{"formula": "CuCrSe2", "sg": "R3m", "xc": "r²SCAN, averaged at 300 K", "⟨mh*⟩ [m_e]": 0.87}
{"formula": "BiSI", "sg": "Pmmn", "xc": "r²SCAN+D4, averaged at 300 K", "⟨mh*⟩ [m_e]": 0.55}
{"formula": "β-GaSe", "sg": "P63/mmc", "expt.": "hole mass 0.8 m_e (hexagonal, in the basal plane)", "xc": "r²SCAN, averaged at 300 K", "⟨mh*⟩ [m_e]": 0.34}
{"formula": "LaCd2SbO6", "sg": "Pc", "xc": "r²SCAN, averaged at 300 K", "⟨mh*⟩ [m_e]": 4.35}
{"formula": "PbHgI4", "sg": "C2/m, monoclinic", "xc": "r²SCAN, averaged at 300 K", "⟨mh*⟩ [m_e]": 1.00}
{"formula": "Ca6Ge2Se3S5", "sg": "Cm, monoclinic", "xc": "a calculation of effective masses (r²SCAN on HSE06's structure, without spin-orbit coupling)", "⟨mh*⟩ [m_e]": 0.24, "electron DOS mass [m_e]": 0.34, "lightest principal electron mass [m_e]": 0.18, "electron effective mass in the heaviest direction [m_e]": 1.01, "energy separation to the next conduction band at the CBM [eV]": 0.10, "m*_DOS,h [m_e]": 0.22}
{"formula": "LiYNiSn", "sg": "F-43m, cubic", "xc": "r²SCAN+rVV10, averaged at 300 K", "⟨mh*⟩ [m_e]": 0.34}
{"formula": "LiMnIO6", "sg": "R3, rhombohedral", "xc": "r²SCAN+U, averaged at 300 K", "⟨mh*⟩ [m_e]": 5.30}
{"formula": "SnAsPS", "sg": "Pmn21, orthorhombic", "xc": "r²SCAN+rVV10, averaged at 300 K", "⟨mh*⟩ [m_e]": 0.44}
{"formula": "NaBiS2", "sg": "P4/nmm, tetragonal", "xc": "r²SCAN+rVV10, averaged at 300 K", "⟨mh*⟩ [m_e]": 0.36}
{"formula": "AgMgInTe3", "sg": "Cm", "xc": "r²SCAN+rVV10, averaged at 300 K", "⟨mh*⟩ [m_e]": 0.54}
{"formula": "LiMgAs", "sg": "Pnma", "xc": "a calculation of effective masses (r²SCAN on HSE06+D3's structure, without spin-orbit coupling)", "⟨mh*⟩ [m_e]": 0.37, "electron DOS mass [m_e]": 0.49, "lightest principal electron mass [m_e]": 0.23, "electron effective mass in the heaviest direction [m_e]": 0.41, "energy separation to the next conduction band at the CBM [eV]": 1.13, "m*_DOS,h [m_e]": 0.75}
{"formula": "Zn2B2O5", "sg": "P-1", "xc": "r²SCAN, averaged at 300 K", "⟨mh*⟩ [m_e]": 6.20}
{"formula": "Tl3SbS3", "sg": "R3m, rhombohedral", "expt.": "hole mass 0.196 m_e (light holes, 10 K, from exciton line shapes in wavelength-modulated reflection)", "xc": "r²SCAN+rVV10, averaged at 300 K", "⟨mh*⟩ [m_e]": 0.72}
{"formula": "WMoTe4", "sg": "P-6m2, hexagonal", "xc": "r²SCAN, averaged at 300 K", "⟨mh*⟩ [m_e]": 0.77}
{"formula": "CuHS", "sg": "P-3m1, trigonal", "xc": "r²SCAN+D4, averaged at 300 K", "⟨mh*⟩ [m_e]": 0.72}
{"formula": "Ac2GeI2", "sg": "R-3m, rhombohedral", "xc": "r²SCAN+rVV10, averaged at 300 K", "⟨mh*⟩ [m_e]": 0.93}
{"formula": "HfSnO4", "sg": "Cmmm, orthorhombic", "xc": "a calculation of effective masses (r²SCAN on HSE06's structure, without spin-orbit coupling)", "⟨mh*⟩ [m_e]": 1.84, "electron DOS mass [m_e]": 0.37, "lightest principal electron mass [m_e]": 0.35, "electron effective mass in the heaviest direction [m_e]": 0.43, "energy separation to the next conduction band at the CBM [eV]": 2.01, "m*_DOS,h [m_e]": 1.79}
{"formula": "Zn4In2O7", "sg": "P63/mmc, hexagonal", "xc": "r²SCAN, averaged at 300 K", "⟨mh*⟩ [m_e]": 3.68}
{"formula": "příbramite (CuSbSe2)", "xc": "r²SCAN+D4, averaged at 300 K", "⟨mh*⟩ [m_e]": 0.46}
{"formula": "SmCrSe3", "sg": "Pnma, orthorhombic", "xc": "r²SCAN, averaged at 300 K", "⟨mh*⟩ [m_e]": 0.47}
{"formula": "LiCuZrI6", "sg": "P3, trigonal", "xc": "r²SCAN+D4, averaged at 300 K", "⟨mh*⟩ [m_e]": 1.34}
{"formula": "MnPtO3", "sg": "R3c, rhombohedral", "xc": "r²SCAN+rVV10, averaged at 300 K", "⟨mh*⟩ [m_e]": 6.84}
{"formula": "In4TeSe5", "sg": "P1", "xc": "r²SCAN+rVV10, averaged at 300 K", "⟨mh*⟩ [m_e]": 0.75}